First-principles data

We ran PBEsol on HSE06 bands with spin–orbit coupling on SnGeSi4 in P3m1 and found that its electron mobility (directional average, 300 K) is 840.6 cm² V⁻¹ s⁻¹, its in-plane (basal) electron mobility at 300 K is 888.8 cm² V⁻¹ s⁻¹, its electron mobility along the c axis at 300 K is 744.1 cm² V⁻¹ s⁻¹, its hole mobility μh at 300 K (averaged over directions) is 2201 cm² V⁻¹ s⁻¹, its hole mobility within the (001) plane at 300 K is 3042 cm² V⁻¹ s⁻¹ and its hole mobility parallel to c at T = 300 K is 520.5 cm² V⁻¹ s⁻¹.
When NiAs-type PtSn in P6_3/mmc is calculated with r²SCAN, the average volume per atom is 20.3 Å³ per atom. When it is measured, the volume is 19.91 Å³/atom (diffraction).
When ordered Ga0.4Sc0.6N in C2/m is calculated with HSE06, the enthalpy of formation is -1.25 eV atom⁻¹.
We ran PBEsol on Zr3AuZn2 in P4/mmm and found that its cell parameter a is 3.235 Å, its c-axis length is 10.50 Å, its density is 9.085 g/cc, its avg. NN distance rNN is 2.865 Å and its average distance from Au to its 14 nearest neighbors is 3.115 Å.